K2HgTe2 (C2/m, #12) / HSE06 / calculated smallest direct gap: 2.490 eV
CsICl6 (R-3m, #166) / HSE06 / calculated smallest direct gap: 3.086 eV
ordered Cd0.8Hg0.2Te (Cm, #8), (0 1 0) facet, thickness t = 4.6 Å / HSE06 / calculated smallest direct gap: 2.535 eV [expt.: bulk Cd0.8Hg0.2Te (alloy, F-43m): band gap 1.05 eV (300 K, optical transmission)]
HfSnS4 (Pmc2_1, #26), 2D form, 3 ML / rVV10 / calculated smallest direct gap: 0.798 eV
ordered Cd0.75Zn0.25S0.75Te0.25 (R3m, #160) / HSE06 / calculated smallest direct gap: 1.789 eV / hole mass (harmonic mean over directions): 0.356 m_e
4H-silver iodide (P6_3mc, #186) / HSE06+D3 / calculated smallest direct gap: 2.643 eV / hole mass (harmonic mean over directions): 0.761 m_e [expt.: AgI (wurtzite, P63mc): band gap 2.8 eV (300 K)]
Lu4Hf3O12 (P-1, #2), (0 1 0) facet, thickness t = 12.1 Å / r2SCAN / calculated smallest direct gap: 4.386 eV
Ga2AlPAs2 (Imm2, #44) / LDA / calculated smallest direct gap: 1.150 eV
MgRuO4, (001)-oriented film, approximately 10 Å thick, indexed in the unit cell of the ordered structure / HSE06 (remark: doubtful) / calculated smallest direct gap: 0.480 eV
Cs2TeCl4Br2 (I4/mmm), (100) surface, 3.8 Å film / HSEsol / calculated smallest direct gap: 3.551 eV
Ge2SeTe (Pmc21), sheet, 3 layers / GW (G0W0@r²SCAN) (remark: doubtful: the cells may differ in a second way, such as a distortion that only some of them made, so their differences needn't come from the stated change) / calculated smallest direct gap: 0.630 eV
Rb2CuAuCl2Br4 (I4/mmm, #139), (1 0 0) facet, thickness t = 3.7 Å / HSE06 / calculated smallest direct gap: 1.479 eV
InGa2BAs4 (Cm), (010) surface, 7.8 Å film / HSE03 / calculated smallest direct gap: 1.548 eV
MgZrNi2Bi2 (I-42d, #122), (1 1 0) facet, thickness t = 10.9 Å / HSE06 / calculated smallest direct gap: 0.204 eV
ScTlGeCl6 (P312, #149), (11-20) facet, thickness t = 6.7 Å / HSEsol / calculated smallest direct gap: 4.633 eV
GaAlNAs (P222_1, #17), (1 1 0) facet, thickness t = 10.7 Å / HSE06 / calculated smallest direct gap: 0.969 eV